Computed values

When AgCuPdSn (Pmn2₁, orthorhombic) is calculated with PET-MAD-S 1.6 (machine-learned potential), the Hill shear modulus is 24.15 GPa, the VRH Young's modulus is 67.36 GPa, the ν_H is 0.395, the polycrystalline longitudinal elastic wave velocity v_l is 3.695 km s⁻¹, the S-wave velocity of the polycrystalline material is 1.542 km s⁻¹ and the elastic-constant Debye temperature T_D is 205.2 K.

When a neutral Ga-on-Al antisite in Ga3AlAs4 (P3m1) (32-atom cell, from the pure elements) is calculated with PBEsol (remark: doubtful), the E_form is 0.3 eV.

When the (11-20) surface of hexagonal MnCoGe (P63/mmc) (6.1 Å film) is calculated with PBE, the surface energy σ is 1.6 J/m^2.

When Ag₄OF (P2/m, monoclinic) is calculated with SevenNet-l3i5 (machine-learned potential), the mixing energy relative to Ag₂F and Ag₂O in the P3̄m1 structure is -15.68 meV/atom.

When a 2D sheet of graphite (C) (P6₃/mmc, hexagonal) (3L) is calculated with PBE, the vacuum work function is 4.3 eV. Measurements on C (P63/mmc) find a work function of 4.8 eV (film, 7 layers, Kelvin probe force microscopy in ultra-high vacuum).

We ran r2SCAN+D3(BJ) on a 2D sheet of tetradymite-type Bi₂Se₂Te (2L) and found that its conduction band minimum below the vacuum level is 4.7 eV.

When CoPdNi (P3m1, trigonal) is calculated with PBEsol, the polycrystalline longitudinal elastic wave velocity v_l is 5.763 km s⁻¹, the S-wave velocity of the polycrystalline material is 3.042 km s⁻¹ and the elastic-constant Debye temperature T_D is 442.2 K.

When BaS2 (Cmcm) is calculated with PBEsol, the mean atomic volume is 30 Å^3/atom. As measured, BaS2 (C2/c) has a volume of 29.04 Å³/atom (diffraction).

We ran HSE06 on a 2D sheet of GeSe and found that its calculated VBM–CBM gap is 1.6 eV.

When the (001) surface of FeB-type TiSi (Pnma) (5.0 Å film) is calculated with PBEsol, the surface energy σ is 2.6 J/m^2.

We ran PBEsol on the (101̄0) ZnNiTe₂ surface (P3̄m1, trigonal) (d_slab = 14.6 Å) and found that its surface energy σ is 0.4 J/m^2.

When Pd₆InPb (P4/mmm, tetragonal) is calculated with MACE-MPA-0 (machine-learned potential), the mean atomic volume is 17 Å^3/atom.

When Cd substituting for Li in LiCuO (I4/mmm, tetragonal) (1 in every 12 substituted) is calculated with PET-MAD-S 1.6 (machine-learned potential), the substitutional energy is 2.7 eV.

When the (110) surface of RuNiAl3 (I4mm) (8.6 Å film) is calculated with PBEsol, the vacuum work function is 4.7 eV.

When LaScYSbO6 (R3) is calculated with PBE, the ΔE_f is -2.9 eV per atom.

We ran revPBE on a (111)-oriented slab of Mg₃Cd (ca. 8 Å thick) (remark: doubtful) and found that its density of states N(E) averaged over approximately E_F ± 0.2 eV is 0.505 states/eV per atom.